We ran r²SCAN+U+rVV10 on NiSO4·H2O (No. 15) and found that its mass density is 3.41 g/cm^3 and its formation energy with respect to competing phases is -41 meV atom⁻¹. In experiments on it, the density is 3.357 g/cm³ (monoclinic, 293 K, X-ray density, powder X-ray diffraction).
We ran DFT-r2SCAN on lithium iron(II) chloride (No. 65) and found that its magnetic moment is 0.00 Bohr magnetons per atom.
We ran r²SCAN+rVV10 on BaCu2S2 (No. 164) and found that its atomic volume is 19.8 Å^3/atom. When BaCu2S2 (Pnma) is measured, the volume is 19.51 Å³/atom (diffraction).
We ran DFT-PBE on Sc3Mg (P63/mmc) and found that its E_form is 0.01 eV/atom.
We ran r²SCAN+rVV10 on AlNaSe2 (No. 140) and found that its magnetic moment is 0.00 Bohr magnetons per atom.
We ran DFT-HSE06 on potassium carbide (No. 142) and found that its calculated minimum vertical gap between the valence and conduction bands is 4.55 eV.
When P2Pt5 (No. 15) is calculated with DFT-PBE, the shear modulus G is 24 GPa and the E is 69 GPa.
We ran DFT-HSE06 on Ba2ZnAs2 (Ibam) and found that its calculated VBM–CBM gap is 1.17 eV.